First-principles data

According to PBEsol+SOC, UCuP$_{2}$ (I4/mmm) (+1.5% biaxial strain in the (001) plane) (remark: doubtful) has a net spin moment of 0.2 μB per atom. Experiment gives UCuP2 (I4/mmm) a net moment of 0.245 μB/atom (by magnetic measurements, on a single crystal).

According to HSE12s, GeH3F (P21/c) has a calculated direct band gap of 7.287 eV.

According to r2SCAN+D4, C$_{6}$Cl$_{2}$N$_{2}$S$_{4}$ (P2$_{1}$/c) (-1.2% biaxial strain in the (001) plane) has a harmonic mean of the directional hole effective masses of 3.405 m_0.

According to hybrid DFT (HSE06), ScInS$_{2}$ (P6$_{3}$/mmc) has a volume of 23 Å³ per atom.

According to hybrid DFT (HSE06), FeNi$_{4}$Zn$_{2}$Sn (P4/mmm) (remark: not the ground state; doubtful: it includes the strain energy of another functional's geometry) has a heat of formation of -0.2 eV per atom.

At the AM05 level, VMn$_{2}$Ge (P4/mmm) (+2.4% biaxial strain in the (100) plane, other dimensions held) shows a net spin moment of 0.2 μB per atom.

According to CHGNet 0.3.0 (machine-learned potential), Mn$_{2}$CoSi$_{3}$ (Cmmm) (+1.5% uniaxial strain along [100]) has a strain energy of 0.552 meV atom⁻¹ and a uniaxial stress (tension positive) of 0.770 GPa.

At the DFT (PBEsol) level, BSiPN4 (R3) shows a volume of 12 Å³ per atom.